Simulation summary

Q: What does DSH+SOC give for RbIn2TlSe4 in P-6m2 (+2% (10-10) biaxial strain)?
A: The calculated direct gap Eg,dir is 1.848 eV.

Q: What does evGW0@r²SCAN give for ScAgO2 in P63/mmc (at 12 GPa)?
A: The calculated direct gap Eg,dir is 4.201 eV.

Q: What does M08-SO give for ZrSi3C4 in P-4m2?
A: The calculated direct gap Eg,dir is 4.195 eV.

Task: estimate the HSE06+D3 result for InGaSe2 in P3m1 (at 1 GPa).
Answer: calculated direct gap Eg,dir 1.282 eV

Q: What does evGW0@r²SCAN give for CaClI in C2/m (under uniaxial strain of +3% in the [001] direction) (remark: doubtful: the step to a band edge, which was taken from another method's bands, may not hold here)?
A: The calculated direct gap Eg,dir is 6.773 eV.

Q: What does HSE06 give for InAl2NAs2 in Imm2 (-0.75% (100) biaxial strain)?
A: The calculated direct gap Eg,dir is 0.928 eV, the total energy per atom referenced to zero strain is 1.340 meV atom⁻¹ and the mean in-plane normal stress in the tension-positive convention is -1.464 GPa.

Task: estimate the HSE06 result for Mg3Cd2ZnTe6 in P-4m2.
Answer: calculated direct gap Eg,dir 2.365 eV

Q: What does DD-r²SCANH give for RhAsS in P213?
A: The calculated direct gap Eg,dir is 2.139 eV.

Task: estimate the M06-SX result for AlGa2AsO7 in Cm.
Answer: calculated direct gap Eg,dir 5.713 eV

Task: estimate the HSE06 result for CdZn3O4 in R-3m (on the lattice of MgZn3O4).
Answer: calculated direct gap Eg,dir 2.373 eV
When CdZn3O4 (alloy, P63mc) is measured, the band gap is 2.46 eV (film, near-band-edge luminescence).

Q: What does HSE06 give for ordered Hg0.2Zn0.8Te in I-4m2 (at 6 GPa)?
A: The calculated direct gap Eg,dir is 1.991 eV.

Task: estimate the PBE0 result for InGa3P4 in Pm (at 6 GPa).
Answer: calculated direct gap Eg,dir 2.688 eV